First-principles data

r²SCAN run on L10 NiPt finished: electronic density of states near the Fermi level (within about 0.2 eV) = 1.003 states/eV per atom, mean Fermi speed = 4.056 10⁵ m/s, spin polarisation near the Fermi level = -63.11 %, largest on-site spin moment = 0.961 μ_B [measured: Ni0.5Pt0.5 (alloy, Fm-3m): ordered moment = 0.28 μB (for Ni, magnetic diffuse neutron scattering)]